DFT results

r2SCAN+rVV10 gives Cs6PtSeI2 (space group P21/m) (remark: the crystal is unstable) a ΔE_rxn for decomposition yielding solid iodine of 3.26 eV per I atom. r2SCAN gives Yb2Al3Sn3 (space group Pmmm) a mean atomic volume of 21.9 Å3/atom. r2SCAN linear response, Monte Carlo predicts that VPSe3 (space group R-3) has an AFM transition temperature T_N from linear-response Jij of 267 K. r2SCAN+D4 gives PN₃S₂Cl₄ (space group P2₁/m, No. 11) a mean atomic volume of 21.1 Å3/atom. r2SCAN+U gives Sr₃Mn₂O₈ (space group Cm, No. 8) a largest atomic magnetic moment of 2.49 Bohr magnetons, a saturation magnetization of 0.00 T and a min(E_non-FM) − EFM of -25 meV per magnetic atom. r2SCAN predicts that Ga₂LiF₇ (space group C222, No. 21) has a mass density of 3.84 g/cc, an E_hull (compound itself excluded from the hull) of 25 meV/atom and an atomization energy per atom of 4.28 eV per atom. HSE06 predicts that PbS2 (space group I4/mcm) has a calculated electronic band gap of 0.45 eV. r2SCAN+U predicts that CrKCl₃ (space group P2₁2₁2₁, No. 19) has a mean atomic volume of 24.7 Å3/atom. PBE gives K₂SO₄ (space group Cmcm, No. 63) a mass density of 2.38 g/cc and an atomization energy per atom of 4.33 eV per atom. Experimentally, K2SO4 (orthorhombic, Pnma) has a density of 2662 kg/m³ (298 K). r2SCAN predicts that HgAu2O4 (space group I41/a) has a mass density of 11.80 g/cc, an E_hull (compound itself excluded from the hull) of -74 meV/atom and an atomization energy per atom of 2.96 eV per atom. r2SCAN+U+rVV10 predicts that tetragonal CrRbF₃ perovskite has a formation energy of -2.89 eV per atom. PBE predicts that Ti₂B₂N (space group R3̄m, No. 166) has a mass density of 4.86 g/cc, an E_hull (compound itself excluded from the hull) of 22 meV/atom, an atomization energy per atom of 6.97 eV per atom and a density of states at the Fermi level of 0.21 per eV per atom. r2SCAN predicts that LiIn2 (space group P63/mmc) has a formation energy of -0.22 eV per atom. r2SCAN predicts that Ga₃CuCo (space group P4mm, No. 99) has a formation energy of -0.11 eV per atom. r2SCAN predicts that LuYF6 (space group Fm-3m) has a mean atomic volume of 20.0 Å3/atom. r2SCAN predicts that CdCs₂I₄ (space group I4̄2m, No. 121) has a formation energy of -1.34 eV per atom. r2SCAN gives TaUO₅ (space group Pma2, No. 28) a net magnetic moment μ of 0.00 μ_B/atom. r2SCAN gives Na3TiOF5 (space group P21) a mean atomic volume of 12.5 Å3/atom. r2SCAN+U+rVV10 fit to orders, mean field gives RbFeCl3 (space group Cmmm) a mean-field T_N from exchange constants fitted to magnetic orderings of 234 K. r2SCAN predicts that Be₂La₂O₅ (space group Ima2, No. 46) has a net magnetic moment μ of 0.00 μ_B/atom. r2SCAN+rVV10 predicts that CsNO2 (space group Amm2) has a shear modulus of elasticity of 7 GPa and a Young's modulus of 18 GPa. r2SCAN predicts that ReTiCa₂O₆ (space group P2₁/m, No. 11) has a mean atomic volume of 11.4 Å3/atom. r2SCAN predicts that Ba2SrCl6 (space group Immm) has a mean atomic volume of 31.5 Å3/atom. r2SCAN gives BeCuMg (space group Imma, No. 74) a shear modulus of elasticity of 75 GPa and a Young's modulus of 180 GPa. r2SCAN predicts that Mn3Fe5As4 (space group Pm) has a mean atomic volume of 14.6 Å3/atom. PBE gives CoFe2S4 (space group Fd-3m) a calculated electronic band gap of 0.00 eV. PBE predicts that LiIrSn4 (space group I4/mcm) has a formation energy of -0.29 eV per atom. r2SCAN gives RhEuGe (space group I4₁md, No. 109) a shear modulus of elasticity of 17.1 GPa and a Young's modulus of 48.2 GPa. r2SCAN+rVV10 predicts that Nb₂AgTe₄ (space group Pm, No. 6) has a calculated electronic band gap of 0.00 eV. r2SCAN gives AlLiO₂ (space group P6₃mc, No. 186) an electronic dielectric permittivity εel (r2SCAN meta-GGA) of 2.90. PBE gives Zn₂CaP₂ (space group P3̄m1, No. 164) a mean atomic volume of 19.3 Å3/atom. As measured, it has a volume of 19.31 Å³/atom (diffraction). r2SCAN+U predicts that MnCoBe₂O₄ (space group Pc, No. 7) has a largest atomic magnetic moment of 3.99 Bohr magnetons, a saturation magnetization of 0.00 T and a min(E_non-FM) − EFM of -92 meV per magnetic atom.